Simulation summary

- H4MgCdO4, sheet, +1% biaxial strain in its plane: DFT-PBE ionization energy 4.19 eV
- Sc2GeSiO7 (space group C2/m), C2/m atomic arrangement with 0% mixed pairs: SevenNet-0+D3(BJ) (machine-learned potential) volume 12.1 Å³/atom
- SnTi2O6 (space group C222), lattice fixed to that of GeTi2O6: DFT-PBE theoretical smallest direct gap 3.648 eV
- FeB-type TiSi, uniaxial strain ε = -2.4% along [010]: DFT (LDA) density of states within about 0.2 eV of the Fermi level 0.348 states/eV per atom
- IrCu3Al8 (space group C222), (010) biaxial strain, ε = +1.5%: DFT-PBE (remark: doubtful) energy relative to the unstrained cell 4.246 meV/atom
- HfO2 (space group P4_2/nmc): revPBE (remark: doubtful: it includes the strain energy of another functional's geometry) energy relative to the P21/c structure 56.83 meV/atom
- CdZnS2 (space group P6_3mc), (10-10) biaxial strain, ε = +1%: GLLB-SC hole mass (harmonic mean over directions) 0.528 m_e
- Zn2SSe (space group P3m1), (0001) biaxial strain, ε = -4.5%: HSE06@PBE theoretical band gap 2.38 eV
- InB5P6 (space group P-62m): PBE+D3(BJ) energy of formation 0.23 eV/atom
- CuZn6O7 (space group Imm2): MACE-MPA-0 (machine-learned potential) bulk modulus 125 GPa
- CuS (space group Cccm): DFT-PBEsol energy of formation -0.16 eV/atom; vs observed: CuS (hexagonal, P63/mmc): formation enthalpy = -0.275 eV/atom
- β-MgCl2 (space group P-3m1), +1.5% biaxial strain in the (0001) plane, other dimensions held: DFT (LDA) hole mass (harmonic mean over directions) 1.078 m_e, energy relative to the unstrained cell 2.216 meV/atom, mean in-plane stress, positive in tension 1.387 GPa
- NbO2, nanosheet: DFT-PBEsol mean distance to the nearest neighbour 2.063 Å, height between the outermost atoms 2.338 Å, lattice constant a 2.945 Å, mean distance from the Nb site to its 6 nearest neighbours 2.063 Å
- Cu4In3ScO8 (space group C2/m): MACE-MPA-0+D3(BJ) (machine-learned potential) bulk modulus 123 GPa
- wurtzite HgTe (space group P63mc): PET-OMat-S (machine-learned potential) bulk modulus 32 GPa; vs observed: HgTe (F-43m): bulk modulus = 42.3 GPa
- Mo2O3S3 (space group C2/m): DFT-PBEsol density of states within about 0.2 eV of the Fermi level 0.340 states/eV per atom
- Cd2SSe (space group P4/mmm), uniaxial strain ε = -1.6% along [001]: PBEsol+SOC volume 20.8 Å³/atom
- GaAl2 (space group I4/mmm), P = 4 GPa: DFT-PBE density of states within about 0.2 eV of the Fermi level 0.337 states/eV per atom, mean Fermi velocity 13.43 10⁵ m/s
- NaZnP (space group P6_3mc), lattice fixed to that of NaSnP: DFT-PBEsol (remark: without LO-TO splitting) top optical phonon 369 cm-1
- TaNbO5 (space group I4mm), P = 8 GPa: HSE06@PBE theoretical band gap 3.33 eV
- ZrN (space group P6_3/mmc), uniaxial strain ε = -0.5% along [0001]: DFT-PBEsol lattice constant a 3.173 Å, lattice constant c 5.620 Å, density 7.133 g/cm³, mean distance to the nearest neighbour 2.309 Å, shortest distance from N to its first shell of neighbours 2.309 Å, longest distance from N to its first shell of neighbours 2.309 Å; vs observed: unstrained ZrN (cubic, Fm-3m): density = 7.32 g/cm³ (293 K)
- WMo3 (space group Pmma), uniaxial strain ε = +3.6% along [001]: EAM (force field) volume 16.0 Å³/atom
- MgSnN2 (space group P3m1): r2SCAN+D3(BJ) energy of formation -0.43 eV/atom
- AgY3S3TeSe (space group P-6): DFT-PBEsol lattice constant a 9.333 Å, lattice constant c 4.313 Å, density 3.457 g/cm³, mean distance to the nearest neighbour 2.548 Å
- Ge7C (space group Cm): GFN1-xTB (tight binding) density of states within about 0.2 eV of the Fermi level 0.073 states/eV per atom
- Si2N2O (space group Cmc2_1), (001) biaxial strain, ε = +0.5%: PET-OMat-S (machine-learned potential) volume 12.3 Å³/atom; vs observed: unstrained Si2N2O (Cmc21): volume = 11.81 Å³/atom (diffraction)
- TaTiSe4 (space group P-6m2): vdW-DF-cx volume 21.0 Å³/atom
- Zr4Al3 (space group P6/mmm), (0001) biaxial strain, ε = +2.4%: DFT (r2SCAN) density of states within about 0.2 eV of the Fermi level 0.429 states/eV per atom, energy relative to the unstrained cell 16.60 meV/atom, mean in-plane stress, positive in tension 5.410 GPa
- In2PAs (space group P3m1): DFT-PBE shear modulus (Hill average) 26.94 GPa, Young's modulus (Hill average) 69.07 GPa, elastic constant C11 91.60 GPa, elastic constant C12 38.27 GPa, elastic constant C13 27.21 GPa, elastic constant C33 106.9 GPa
- Sc2InGaO6 (space group R3), -3% uniaxial strain along [0001]: DFT-PBEsol volume 11.2 Å³/atom
- Pb2AlNbO6 (space group P4/mmm), (001) biaxial strain, ε = +1%: DFT-PBE lattice constant a 4.024 Å, lattice constant c 7.826 Å, density 8.259 g/cm³, mean distance to the nearest neighbour 2.109 Å, shortest distance from Al to its first shell of neighbours 1.929 Å, longest distance from Al to its first shell of neighbours 2.012 Å
- Li2TaNbO6 (space group C2/m): DFT (LDA) (remark: doubtful) mean electron mass 3.66 m_e